With DFT-LDA, we obtain for GaAl5P3As3 (P3m1, no. 156) (biaxially strained by +2% in the (0001) plane) an average volume per atom of 21.7 Å3/atom. Calculations on InGaO3 (C2/m, no. 12) with r2SCAN meta-GGA yield a formation energy from the elements of -1.86 eV per atom. With DFT (PBE), we obtain for Cs2AgScF6 (Fm-3m, no. 225) a G_Hill of 14.63 GPa, a Hill Young's modulus EH of 39.41 GPa, a C11 of 62.83 GPa, a C12 of 33.14 GPa and a C44 of 14.48 GPa. With r2SCAN meta-GGA, we obtain for ordered In0.5Ga0.5As (P3m1, no. 156) (biaxially strained by +1.6% in the (0001) plane) an average volume per atom of 26.3 Å3/atom. With HSE06@PBE, we obtain for ordered Ge0.5Si0.5O2 (P-3m1, no. 164) (under an applied pressure of 6 GPa) a calculated Eg of 6.07 eV. With DFT (PBEsol), we obtain for cubic strontium nickel tungstate a magnetic moment per atom of 0.20 μB per atom. Calculations on EuLiO2 (R-3m, no. 166) with SevenNet-l3i5 (machine-learned potential) (remark: without LO-TO splitting) yield an ω_max(Γ) of 754 cm^-1. Calculations on TiAl3-type VPt3 (uniaxial strain ε = -3% along [110]) with DFT (PBEsol) yield a unit-cell edge length a of 3.786 Å, a c-axis lattice parameter of 7.953 Å, a ρ_calc of 18.54 g/cm^3, a mean nearest-neighbour (NN) spacing of 2.635 Å, a shortest V–neighbor distance in the first coordination shell of 2.635 Å and a largest V–ligand distance in the first coordination shell of 2.745 Å. In the lab, unstrained VPt3 (I4/mmm) shows a = 3.839 Å (X-ray powder diffraction).